Calculated properties

Formula & Symmetry & System & Theory & Remark & Result & experiment \\
\hline
AuAg₂In₂ intermetallic & #41 & at 8 GPa & LAK & doubtful & electronic density of states near the Fermi level (within about 0.2 eV) 0.355 states/eV per atom & - \\
CdZn₃S₂Se₂ & #156 & - & PBE & - & calculated smallest direct gap 0.723 eV & - \\
w-BN & - & -1.5% biaxial strain in the (0001) plane & PBEsol & without LO-TO splitting & highest optical phonon frequency at Γ 1139 1/cm & unstrained BN (hexagonal, AA' stacking, P63/mmc): highest zone-centre phonon 1366 cm⁻¹ (Raman spectroscopy) \\
Ga₂Al₂AsSb₃ & #160 & -1.5% uniaxial strain along [0001] & LDA & - & calculated electronic band gap 0.40 eV & - \\
Cd6S5Te & P3m1 & - & PBE & - & V/N 28.1 Å³/atom & - \\
WMoO6 & - & sheet, -1% uniaxial strain in its plane, at right angles to a shortest lattice vector & PBE & - & me* 0.46 m_0 & - \\
lithium lead niobium oxide Li₂PbNb₂O₇ & #139 & - & MACE-MPA-0 (machine-learned potential) & - & V/N 12.5 Å³/atom & - \\
PdSe & P63/mmc & +1% uniaxial strain along [0001] & PBE & - & V/N 18.8 Å³/atom & unstrained PdSe (P42/mbc): volume 19.50 Å³/atom (153 K, diffraction) \\
H₂FeSeO₅ & #15 & - & MACE-MPA-0 (machine-learned potential) & - & V/N 11.7 Å³/atom & - \\
Ti3GaO6 & R3 & - & SevenNet-l3i5 (machine-learned potential) & - & shear modulus (VRH average) 45.19 GPa; VRH-averaged elastic modulus E 125.5 GPa; elastic stiffness c11 278.4 GPa; elastic stiffness c12 162.4 GPa; elastic stiffness c13 147.2 GPa; elastic stiffness c33 229.9 GPa & - \\
strontium aluminum hafnium oxide SrAl₂HfO₆ & #44 & - & PW91 & - & me* 1.18 m_0 & - \\
magnesium zinc oxide MgZnO₂ & #166 & -2.4% uniaxial strain along [1-100] & PET-OMat-S (machine-learned potential) & - & E_strained − E_unstrained 4.103 meV/atom; uniaxial stress (tension positive) -5.583 GPa & - \\
ScBN₂ & #156 & on the lattice of AlBN2 & HSE06 & - & calculated smallest direct gap 2.789 eV & - \\
BiSbSe3 & - & sheet & PBEsol & - & frequency of the lowest Γ-point optical mode (negative values denote imaginary frequencies) 45.40 1/cm & - \\
hafnium tungsten silicide Hf₃WSi₂ & #5 & on the lattice of Ta3WSi2 & LAK & - & electronic density of states near the Fermi level (within about 0.4 eV) 0.458 states/eV per atom & - \\
Ba2FeTaO6 & P4/mmm & -1.5% biaxial strain in the (001) plane & PBE & not the ground state; doubtful & E_strained − E_unstrained 6.083 meV/atom & - \\